Computed values

Hf2ZrSiO8 (space group Cm), at 5 GPa by PBE → lattice constant a 14.71 Å, lattice constant b 3.198 Å, lattice constant c 6.176 Å, density 6.909 g/cm³, mean distance to the nearest neighbour 1.887 Å, shortest distance from Si to its first shell of neighbours 1.680 Å
rhombohedral Bi (space group R-3m) by PW91 → volume 37 Å³ per atom [expt.: volume 35.38 Å³/atom (diffraction)]
ordered AlAs0.5Sb0.5 (space group R3m) by PBE → formation energy -0.3 eV per atom
VCuCl2F (space group C2/m), at 3 GPa by r²SCAN → net magnetic moment 0.0 μB per atom
Zn2SSe (space group P3m1) by B3LYP → theoretical band gap 3.0 eV
MnS2 (space group Pa-3), spins ferromagnetic by PBEsol → density of states within about 0.4 eV of the Fermi level 0.659 states/eV per atom, spin polarisation near the Fermi level -94.87 %, largest spin moment on one atom 1.032 μB [expt.: MnS2 (pyrite, Pa-3): ordered moment 5 μB (for Mn)]
Bi2Te (space group P-3m1), -0.75% biaxial strain in the (0001) plane by LDA (remark: doubtful) → density of states within about 0.4 eV of the Fermi level 0.489 states/eV per atom
ScInAl2O6 (space group R3), -3% uniaxial strain along [0001] by PBE → lattice constant a 5.182 Å, lattice constant c 13.03 Å, density 5.092 g/cm³, mean distance to the nearest neighbour 1.936 Å, shortest distance from Al to its first shell of neighbours 1.890 Å, longest distance from Al to its first shell of neighbours 1.987 Å
Cs2SnF6 (space group Fm-3m) by PBEsol → shear modulus (Hill average) 8.01 GPa, Young's modulus (Hill average) 21.25 GPa, elastic constant C11 30.50 GPa, elastic constant C12 15.31 GPa, elastic constant C44 8.31 GPa
ordered Si0.5Ge0.5 (space group P63mc) by GFN1-xTB (tight binding) → volume 23 Å³ per atom
4H-SiC (space group P63mc), at 2 GPa by PBEsol → lowest optical phonon at the zone centre (negative if imaginary) 188.5 cm⁻¹, mean electronic relative permittivity 7.158 [expt.: SiC (4H, P63mc) at ambient pressure: electronic permittivity 6.78 (along c)]
NbVTi2Si4 (space group Pmmm) by r²SCAN → density 5.086 g/cm³, mean distance to the nearest neighbour 2.546 Å, lattice constant a 3.503 Å, lattice constant b 4.373 Å, lattice constant c 7.501 Å, mean distance from the V site to its 12 nearest neighbours 2.723 Å
ordered Ge0.5Sn0.5O2 (space group P-421m) by rigid-ion Morse (force field) → volume 11 Å³ per atom
ZrCd2 (space group I4/mmm), on the lattice of ZrAg2 by PBEsol → mean distance to the nearest neighbour 2.877 Å, mean distance from the Cd site to its 10 nearest neighbours 2.905 Å
Mn3Pt (space group P63/mmc), +4.5% uniaxial strain along [1-100] by LDA → mean transverse strain -1.107 %
MnS (space group Cmc21) by vdW-DF-cx → net magnetic moment 0.0 μB per atom
TiNbAl2 (space group P3m1) by PET-MAD-S 1.6 (machine-learned potential) → lowest optical phonon at the zone centre (negative if imaginary) -37.33 cm⁻¹
rock-salt NbC (space group Fm-3m) by PBE → elastic constant C44 170.8 GPa, Poisson's ratio (Hill average) 0.222, longitudinal speed of sound in a polycrystal 8.650 km/s, transverse speed of sound in a polycrystal 5.170 km/s, elastic Debye temperature 761.1 K [expt.: C44 150 GPa (rock salt, single crystal), Poisson's ratio 0.22 (cubic, 293 K), Debye temperature 637 K (NaCl type, 298 K, diffraction, X-ray Debye-Waller factors)]
CsCu2Cl3 (space group Cmcm), +4.5% biaxial strain in the (001) plane by r²SCAN → mean electron effective mass 0.44 electron masses
high quartz (SiO2), +1.2% uniaxial strain along [1-100] by HSE06@PBE → theoretical band gap 7.4 eV [expt.: unstrained SiO2 (phase not stated): band gap 9.0 eV (indirect)]
AlYO3 (space group P3m1) by GW (G0W0 from PBE) → theoretical smallest direct gap 4.371 eV
MgCrNiO4 (space group Pmmn) by PBE+U → volume 11 Å³ per atom
IrO2, sheet by PBE → work function 6.6 eV
ordered Mg0.5Zn0.5O (space group P-4m2), +2% biaxial strain in the (001) plane, other dimensions held by PBE+D4 → energy relative to the unstrained cell 7.765 meV/atom, mean in-plane stress, positive in tension 4.874 GPa